Computed values

AlGaInSb₃ (No. 9); MACE-MPA-0 (machine-learned potential); lowest optical phonon at the zone centre (negative if imaginary) 42.27 cm⁻¹
Y2HfTi3Ir4 (C222); DFT (PBEsol); volume 19.4 Å³/atom
Tb₂LaK₃S₆ (No. 12); CAM-B3LYP; net moment 1.00 μB/atom
AlGa₅N₆ (No. 65), +1% (001) biaxial strain; DFT (r2SCAN); lowest optical phonon at the zone centre (negative if imaginary) 146.6 cm⁻¹; mean electronic relative permittivity 6.886; long-wavelength refractive index (mean over directions) 2.624
YLiRb₂Br₆ (No. 225), at the lattice parameters of Rb₂LiYCl₆; hybrid DFT (HSE06); computed band gap 5.18 eV
Cu2NiI4 (I-42m); WC; computed band gap 0.00 eV
NbSc₂KO₆ (No. 12); r2SCAN+rVV10+SOC (remark: doubtful); mean electron mass 1.55 m_e
Nb₃N (No. 187); DFT (r2SCAN); energy of formation -0.46 eV/atom
IrSF (No. 156); vdW-DF-C09; elastic constant C13 52.79 GPa; elastic constant C33 64.77 GPa; elastic constant C44 34.78 GPa; Poisson's ratio (Hill average) 0.274
GaCuSe₂ (No. 156); HSEsol (remark: without LO-TO splitting); top optical phonon 304 cm-1; vs measured: GaCuSe2 (I-42d): highest zone-centre phonon = 257 cm⁻¹ (polarised infrared reflectivity)
PtTiZr₂Si₄ (No. 6); AM05 (remark: doubtful: the average over energy may be far from the value at the Fermi level itself, and can even change the other way); density of states within about 0.2 eV of the Fermi level 0.423 states/eV per atom
AuNiAg₄ (No. 123); hybrid DFT (HSE06); density of states within about 0.2 eV of the Fermi level 0.268 states/eV per atom; shear modulus (Hill average) 31.60 GPa; Young's modulus (Hill average) 86.43 GPa; elastic constant C11 156.5 GPa; elastic constant C12 69.45 GPa; elastic constant C13 100.3 GPa
AlTi₃B (No. 221); PET-OMat-S (machine-learned potential); volume 15.6 Å³/atom
SnTaTi₂ (No. 123); DFT (r2SCAN); energy of formation -0.28 eV/atom
MgBa₄Te₅ (No. 139); vdW-DF2; volume 44.0 Å³/atom
1T-PdSe₂, +1% uniaxial deformation along [0001]; rev-vdW-DF2; volume 20.6 Å³/atom; vs measured: unstrained PdSe2 (Pbca): volume = 21.20 Å³/atom (diffraction)
PbCd2S3 (Imm2), +1.5% uniaxial strain along [001]; DFT (PBEsol) (remark: without LO-TO splitting); top optical phonon 285 cm-1
Zn₂Li₂RbCsO₄ (No. 21), -1% uniaxial deformation along [001]; DFT (PBEsol) (remark: without LO-TO splitting); top optical phonon 554 cm-1
ZnPt₂Au (No. 119), -2% (001) biaxial strain; r2SCAN+D3(BJ); volume 15.0 Å³/atom
AlInS₃ (No. 160), +2.25% equibiaxial strain in (0001), other strain components zero; HSE06+D3(BJ); computed smallest direct gap 2.665 eV
PbNb₂ (No. 139); DFT (r2SCAN); lowest optical phonon at the zone centre (negative if imaginary) 136.2 cm⁻¹
anatase TiO2 (I41/amd), +1.5% uniaxial strain along [110]; DFT (r2SCAN); mean transverse strain -0.618 %
3C-SiC (No. 216), [110], [001] shear strain component = +2.25%; PBEsol on HSE06 bands + spin-orbit coupling; electron mobility at 300 K (mean over directions) 2100 cm²/(V s); hole mobility at 300 K (mean over directions) 344.9 cm²/(V s); vs measured: SiC (3C, F-43m): hole mobility = 0.005 m²/(V s) (300 K, undoped); unstrained SiC (β, F-43m): electron mobility = 0.1 m²/(V s) (300 K, intrinsic)
NbKO₃ (No. 38), -1.6% (010) biaxial strain; DFT (LDA); mean electronic relative permittivity 5.403; long-wavelength refractive index (mean over directions) 2.325; vs measured: unstrained NbKO3 (Amm2): electronic permittivity = 4.69, refractive index = 2.3